DFT results

LDA gives Au3AgSn3 [No. 148] a D(E) averaged from about 0.4 eV below to about 0.4 eV above EF of 0.352 states/eV per atom.
PBEsol+SOC gives the Fe5Co(11-20) surface [No. 164] (4.0 Å thick film) an E_surf of 2.7 J/m^2.
PBEsol predicts that a Ta_Sn center in MnSn2 [No. 140] (sublattice concentration 1/16) has a D(E) averaged from about 0.4 eV below to about 0.4 eV above EF of 0.645 states/eV per atom, a spin polarization P close to the Fermi level of -24.89 %, a total magnetic moment per cell of 15.42 Bohr magnetons and a maximum spin magnetic moment on a single atom of 2.321 Bohr magnetons.
PBE0-1/3 gives Zn substituting for Hg (site 2 of 4) in Hg4BiS2Cl5 [P21] (1 in 8) a computed maximum bandgap in the neighbourhood of the Fermi energy of 4.523 eV and a computed HOMO-LUMO energy gap ΔEHL of 4.523 eV. Measurements on undoped Hg4BiS2Cl5 (P21) find a band gap of 2.52 eV (powder, diffuse reflectance).
r²SCAN gives the (100) surface of Fe2CoPdNi2 [C2/m] (3.8 Å film) a total magnetic moment per atom of 1.8 Bohr magnetons per atom.
r2SCAN+D3(BJ) gives SnIrPtO6 [No. 8] a crystallographic density Dx of 9.127 g/cm3, a mean nearest-neighbour (NN) spacing of 2.033 angstrom, a lattice parameter a of 12.39 angstrom, a lattice parameter b of 3.169 angstrom, a c-axis lattice parameter of 5.582 angstrom and a β (conventional cell) of 91.67 °.
HSE12 gives an atomically thin sheet of HfMo2O8 a conduction band minimum below the vacuum level of 5.0 eV.
rVV10 gives Bi4As2S3 [No. 164] a computed maximum bandgap in the neighbourhood of the Fermi energy of 0.413 eV and a computed HOMO-LUMO energy gap ΔEHL of 0.413 eV.
PBEsol+SOC gives an Ag_Zn center in Mg4Zn3O7 [No. 146] (sublattice concentration 1/6) a total magnetic moment per cell of 0.995 Bohr magnetons, a maximum spin magnetic moment on a single atom of 0.382 Bohr magnetons and a max. abs. orbital moment on a single atom of 0.059 Bohr magnetons.
BEEF-vdW predicts that MnIr3 [No. 139] has a D(E) averaged from about 0.4 eV below to about 0.4 eV above EF of 0.936 states/eV per atom and a maximum spin magnetic moment on a single atom of 2.856 Bohr magnetons.
r2SCAN+SOC predicts that a Vac_Pt (q = 0) center in Ti2Pt3Pd3 [No. 194] (48-atom supercell) has a D(E) averaged from about 0.4 eV below to about 0.4 eV above EF of 0.365 states/eV per atom.
PBEsol+DMFT gives CaRu2Ga3 [No. 63] a largest screened d-shell local moment in the paramagnetic phase of 0.093 Bohr magnetons, a maximum equal-time d-shell moment of 1.440 Bohr magnetons and a quasiparticle mass enhancement of 1.124.
sX-LDA gives an atomically thin sheet of In2Sb4Te9 [No. 8] (number of layers: 2) (remark: doubtful) a conduction band minimum below the vacuum level of 5.0 eV.
PBEsol gives Rh4Co [No. 166] a total magnetic moment per atom of 0.4 Bohr magnetons per atom.
PBEsol predicts that an O_N center in hexagonal beta-CuCNS (sublattice concentration 1/8) has a substitutional energy of 0.4 eV.
PBEsol predicts that Nb2CrFeRu2 [No. 12] has a crystallographic density Dx of 9.762 g/cm3, a mean nearest-neighbour (NN) spacing of 2.538 angstrom, a lattice parameter a of 8.259 angstrom, a lattice parameter b of 5.113 angstrom, a c-axis lattice parameter of 4.804 angstrom and a β (conventional cell) of 123.8 °.
HSE06 gives the Nb5W4Mo(110) surface [No. 123] (9.1 Å thick film) (remark: doubtful) a D(E) averaged from about 0.2 eV below to about 0.2 eV above EF of 0.588 states/eV per atom.
r²SCAN gives a Vac_Ga (q = 0) center (site 6 of 7) in Ga7P3As3Sb [No. 8] (42-atom supercell) (remark: doubtful) a computed maximum bandgap in the neighbourhood of the Fermi energy of 0.379 eV.
r2SCAN+D3(BJ) gives HfSn2PtSe8 [No. 8] a computed energy gap of 0.7 eV.
PBEsol predicts that the Fe3Al2Ge(10-10) surface [No. 194] (12.6 Å thick film) has an E_vac − EF of 4.5 eV.
HISS predicts that an As_Se center (next to 1 Y) in Ba2YInSe5 [No. 4] (sublattice concentration 1/20) has a computed HOMO-LUMO energy gap ΔEHL of 1.299 eV, a total magnetic moment per cell of 1 Bohr magnetons and a maximum spin magnetic moment on a single atom of 0.522 Bohr magnetons.
PBEsol predicts that the Pb3SeTe2(010) surface [No. 15] (6.7 Å thick film) has an E_surf of 0.5 J/m^2.
r2SCAN+D3(BJ) predicts that a Re_Nb center in 2H-NbS2 [No. 194] (x_Re = 12.5%) (remark: doubtful: the cells may differ in a second way, such as a distortion that only some of them made, so their differences needn't come from the stated change) has a D(E) averaged from about 0.4 eV below to about 0.4 eV above EF of 0.478 states/eV per atom.
PBEsol predicts that the InAl4As3Sb2(100) surface [No. 44] (8.4 Å thick film) has an E_vac − E_VBM of 4.9 eV.
HISS+SOC predicts that the (11-20) surface of B4PAs2Sb [R3m] (8.5 Å film) has a computed energy gap of 1.3 eV.
PBEsol+DMFT gives MoRuIr6Co4 [No. 2] a largest screened d-shell local moment in the paramagnetic phase of 0.431 Bohr magnetons, a maximum equal-time d-shell moment of 1.759 Bohr magnetons and a quasiparticle mass enhancement of 1.438.
optB88-vdW predicts that the Na2Li2PbSb2(10-11) surface [No. 166] (8.4 Å thick film) has a conduction band minimum below the vacuum level of 3.5 eV.
HSE06 gives Mg substituting for Ti in ramsdellite TiO2 [Pnma] (1 in 8) a substitutional energy of 6.5 eV.
SevenNet-0 (machine-learned potential) gives CsRbLiCdF6 [F-43m] an elastic-constant Debye temperature TD of 180.1 K.
PBEsol predicts that a Vac_Co (q = 0) center (next to 5 Ge and 8 Ni) in Co2Ni6SiGe3 [No. 6] (pure-element reservoirs, 24-atom supercell) has an energy of formation of 0.5 eV.
r²SCAN predicts that a Sb_As center in Ga4NPAs2 [No. 38] (sublattice concentration 1/8) has a lattice parameter a of 3.801 angstrom, a lattice parameter b of 7.561 angstrom, a c-axis lattice parameter of 10.75 angstrom, a ⟨dNN⟩ (dopant site, 4-fold coordination) of 2.557 angstrom and a ΔV_atom/V_atom of 1.734 %.
PET-OMat-S (machine-learned potential) predicts that a Vac_Zn (q = 0) center (site 1 of 4) in Hg2Zn4S3Se3 [No. 1] (pure-element reservoirs, 24-atom supercell) has an energy of formation of 3.3 eV.